ThAu2 (P6/mmm): calculated and measured properties

Volume: calculated: PBEsol 21.91 Å³/atom; AM05 21.83 Å³/atom; rVV10 23.59 Å³/atom; PET-OMat-S (machine-learned potential) 22.82 Å³/atom; r²SCAN 22.74 Å³/atom; SevenNet-0 (machine-learned potential) 22.79 Å³/atom; r2SCAN+SOC 22.64 Å³/atom; LDA 21.46 Å³/atom; PBE 22.98 Å³/atom; MACE-MPA-0 (machine-learned potential) 22.99 Å³/atom; r2SCAN+rVV10 22.34 Å³/atom | lab: 22.25 Å³/atom (diffraction); 22.06 Å³/atom (diffraction)
Lattice constant c: calculated: PBEsol 3.373 Å; r²SCAN 3.451 Å | lab: 3.421 Å (diffraction)
Lattice constant a: calculated: r²SCAN 4.776 Å; PBEsol 4.745 Å | lab: 4.74 Å (AlB2 type); 4.747 Å (diffraction)